1. Ge2Sn2S3Se (space group R3m): PET-OMAD-S (machine-learned potential) (remark: without LO-TO splitting) highest phonon wavenumber at q = 0 (without LO–TO splitting) 241 1/cm
2. CdMg4O5 (space group I-4m2): r²SCAN (remark: without LO-TO splitting) highest phonon wavenumber at q = 0 (without LO–TO splitting) 659 1/cm
3. Cs2P2SO5 (space group Imm2), +2% biaxial strain in the (001) plane, other dimensions held: r²SCAN (remark: without LO-TO splitting) highest phonon wavenumber at q = 0 (without LO–TO splitting) 1253 1/cm
4. KBaHgBi (space group F-43m): PET-MAD-S 1.6 (machine-learned potential) (remark: without LO-TO splitting) highest phonon wavenumber at q = 0 (without LO–TO splitting) 115 1/cm
5. Ga8PAs3Sb4 (space group R3m): r²SCAN (remark: without LO-TO splitting) highest phonon wavenumber at q = 0 (without LO–TO splitting) 350 1/cm
6. Sn2HfO4 (space group P42/mbc): GGA-PBEsol (remark: without LO-TO splitting) highest phonon wavenumber at q = 0 (without LO–TO splitting) 645 1/cm
7. Rb4RuO4 (space group C2/m): r²SCAN (remark: without LO-TO splitting) highest phonon wavenumber at q = 0 (without LO–TO splitting) 691 1/cm
8. IrPt2Ag (space group Pmmm), on the lattice of IrPt2Cu: PET-OMat-S (machine-learned potential) (remark: without LO-TO splitting) highest phonon wavenumber at q = 0 (without LO–TO splitting) 231 1/cm
9. HfSn2O6 (space group P-31m), +1.2% uniaxial strain along [0001]: HSE (remark: without LO-TO splitting) highest phonon wavenumber at q = 0 (without LO–TO splitting) 729 1/cm
10. CaMo2O5 (space group P21/m), +3% biaxial strain in the (100) plane, other dimensions held: r²SCAN (remark: without LO-TO splitting) highest phonon wavenumber at q = 0 (without LO–TO splitting) 832 1/cm
11. VAg2 (space group Cmcm): HSE (remark: not the ground state; doubtful: the cell isn't fully relaxed; without LO-TO splitting) highest phonon wavenumber at q = 0 (without LO–TO splitting) 199 1/cm
12. TaNb2W2Ti (space group Cmmm): HSE (remark: without LO-TO splitting) highest phonon wavenumber at q = 0 (without LO–TO splitting) 201 1/cm
13. Ca2AuPd (space group P4/mmm): HSE (remark: without LO-TO splitting) highest phonon wavenumber at q = 0 (without LO–TO splitting) 198 1/cm
14. Cd2OTe (space group I-42d), +3% biaxial strain in the (001) plane, other dimensions held: r²SCAN (remark: without LO-TO splitting) highest phonon wavenumber at q = 0 (without LO–TO splitting) 367 1/cm
15. Ba2ZrPdO6 (space group Fm-3m): PET-OMAD-S (machine-learned potential) (remark: without LO-TO splitting) highest phonon wavenumber at q = 0 (without LO–TO splitting) 724 1/cm
16. NbCoGe (space group P4/nmm): GGA-PBEsol (remark: without LO-TO splitting) highest phonon wavenumber at q = 0 (without LO–TO splitting) 321 1/cm
17. CuAgZnGeS4 (space group I-4), +1.12% shear strain between [110] and [001]: GGA-PBEsol (remark: without LO-TO splitting) highest phonon wavenumber at q = 0 (without LO–TO splitting) 362 1/cm
18. Sn3Si5 (space group I-42m): r²SCAN (remark: without LO-TO splitting) highest phonon wavenumber at q = 0 (without LO–TO splitting) 454 1/cm
19. LaTaO4 (space group Cmc21), -1% uniaxial strain along [010]: GGA-PBEsol (remark: without LO-TO splitting) highest phonon wavenumber at q = 0 (without LO–TO splitting) 816 1/cm; vs observed: unstrained LaTaO4 (P21/c): highest zone-centre phonon = 832 cm⁻¹ (polycrystal, 97.5% dense, infrared reflectivity fit)
20. Nb2WZn (space group P4/mmm): GGA-PBEsol (remark: without LO-TO splitting) highest phonon wavenumber at q = 0 (without LO–TO splitting) 230 1/cm
21. MgPd5As (space group P4/mmm): MACE-MPA-0 (machine-learned potential) (remark: without LO-TO splitting) highest phonon wavenumber at q = 0 (without LO–TO splitting) 222 1/cm
22. MgHg2Te3 (space group P3m1): GAM (remark: without LO-TO splitting) highest phonon wavenumber at q = 0 (without LO–TO splitting) 222 1/cm
23. Rb2ZrBr6 (space group I4/m): GGA-PBEsol (remark: without LO-TO splitting) highest phonon wavenumber at q = 0 (without LO–TO splitting) 226 1/cm
24. HfZrSnSe6 (space group P312): r²SCAN+D3(BJ) (remark: without LO-TO splitting) highest phonon wavenumber at q = 0 (without LO–TO splitting) 241 1/cm
25. Ca2MnO3 (space group Immm): CHGNet 0.3.0 (machine-learned potential) (remark: without LO-TO splitting) highest phonon wavenumber at q = 0 (without LO–TO splitting) 593 1/cm
26. NbRu5 (space group P-62m): PET-OMAD-S (machine-learned potential) (remark: without LO-TO splitting) highest phonon wavenumber at q = 0 (without LO–TO splitting) 228 1/cm
27. La2CuGaSb (space group P4/mmm): MACE-MPA-0 (machine-learned potential) (remark: without LO-TO splitting) highest phonon wavenumber at q = 0 (without LO–TO splitting) 336 1/cm
28. CrB-type YGe (space group Cmcm), -2.4% uniaxial strain along [100]: optB88-vdW (remark: without LO-TO splitting) highest phonon wavenumber at q = 0 (without LO–TO splitting) 202 1/cm
29. LaPdSi (space group I41md), +0.75% uniaxial strain along [110]: PET-OMat-S (machine-learned potential) (remark: without LO-TO splitting) highest phonon wavenumber at q = 0 (without LO–TO splitting) 293 1/cm
30. HfThCl8 (space group I-4m2), +0.5% biaxial strain in the (110) plane: r²SCAN (remark: without LO-TO splitting) highest phonon wavenumber at q = 0 (without LO–TO splitting) 347 1/cm
31. RhAg4 (space group I4/m), +1.2% uniaxial strain along [001]: GGA-PBEsol (remark: without LO-TO splitting) highest phonon wavenumber at q = 0 (without LO–TO splitting) 182 1/cm
32. Ni2CuAl (space group I4/mmm), +1% biaxial strain in the (001) plane: GGA-PBEsol (remark: without LO-TO splitting) highest phonon wavenumber at q = 0 (without LO–TO splitting) 333 1/cm